Simulation summary

At the PBE level, monoclinic LiNaAg2O2 (C2/c) shows a bulk modulus of 54 GPa. According to PET-OMat-S (machine-learned potential), Sn2Si3Ge5 (Imm2) has a bulk modulus of 58 GPa. At the MACE-MPA-0 (machine-learned potential) level, Li2ScBiS4 (C2/m) shows a bulk modulus of 43 GPa. At the PBE level, monoclinic WMoGe2Si2 (Cm) shows a bulk modulus of 187 GPa. According to PBE, trigonal YScInN3 (P3m1) has a bulk modulus of 170 GPa. At the PET-MAD-S 1.6 (machine-learned potential) level, W2MoGeSi5 (Fmm2) shows a bulk modulus of 192 GPa. At the PET-OMat-S (machine-learned potential) level, tetragonal ZrWTe8 (P422) shows a bulk modulus of 25 GPa. According to PBE, SnPb3SeS3 (Pm-3m) has a bulk modulus of 51 GPa. According to PBE+D3, orthorhombic GaAl2As3 (Imm2) has a bulk modulus of 69 GPa. According to PET-MAD-S 1.6 (machine-learned potential), Al3GaAs2Sb2 (Pmm2) has a bulk modulus of 58 GPa. According to PET-OMat-S (machine-learned potential), Al4SbAs3 (P-43m) has a bulk modulus of 62 GPa. According to PET-OMat-S (machine-learned potential), tetragonal Na2BrCl (P4/mmm) has a bulk modulus of 21 GPa. At the rigid-ion Morse (force field) level, LiNbO3-type magnesium metasilicate shows a bulk modulus of 208 GPa. In the lab, MgSiO3 (perovskite, Pnma) shows a bulk modulus of 260 GPa (isothermal, pressure derivative assumed 4.0, static compression). At the LDA level, orthorhombic Cd4SSeTe2 (Pmm2) shows a bulk modulus of 52 GPa. At the PET-OMat-S (machine-learned potential) level, orthorhombic HfZrTiN3 (Imm2) shows a bulk modulus of 248 GPa. According to rev-vdW-DF2, rhombohedral ScGeBiTe4 (R3m) has a bulk modulus of 36 GPa. According to PET-MAD-S 1.6 (machine-learned potential), orthorhombic HfTa2C3 (Immm) has a bulk modulus of 246 GPa. According to Stillinger-Weber (force field), orthorhombic Cd3ZnHgSeTe4 (C222) has a bulk modulus of 47 GPa. At the PET-OMat-S (machine-learned potential) level, monoclinic ScIn2Al2GaN6 (Cm) shows a bulk modulus of 149 GPa. At the PET-OMat-S (machine-learned potential) level, zinc-blende SiGe shows a bulk modulus of 73 GPa. According to PBEsol, WSiC2 (R3m) has a bulk modulus of 234 GPa. According to GFN1-xTB (tight binding), monoclinic B8P3N5 (Cm) has a bulk modulus of 258 GPa. At the SevenNet-l3i5 (machine-learned potential) level, rhombohedral MgCdSn2O6 (R3) shows a bulk modulus of 132 GPa. At the PET-OMat-S+D3(BJ) (machine-learned potential) level, monoclinic HfZrCl8 (P2) shows a bulk modulus of 11 GPa. According to PET-MAD-S 1.6 (machine-learned potential), monoclinic In3GaSb4 (Cm) has a bulk modulus of 44 GPa. According to PET-OMAD-S (machine-learned potential), In2Ga2AlP2As3 (Cm) has a bulk modulus of 65 GPa. According to MACE-MPA-0 (machine-learned potential), HfTiSi6O16 (C2) has a bulk modulus of 18 GPa. At the SevenNet-0 (machine-learned potential) level, rhombohedral magnesium metatitanate (R32) shows a bulk modulus of 162 GPa. In experiments on MgTiO3 (R-3), the bulk modulus is 161 GPa (single crystal, high-pressure single-crystal X-ray diffraction). According to PET-MAD-S 1.6 (machine-learned potential), monoclinic AlInPSb (Cm) has a bulk modulus of 57 GPa. According to SevenNet-0 (machine-learned potential), monoclinic Te2TiO6 (P21/c) has a bulk modulus of 19 GPa. At the PET-OMat-S (machine-learned potential) level, cubic Co4Si3Ge (Im-3m) shows a bulk modulus of 188 GPa. According to MACE-MPA-0 (machine-learned potential), monoclinic Ga2B2N2SbAs (Pm) has a bulk modulus of 84 GPa.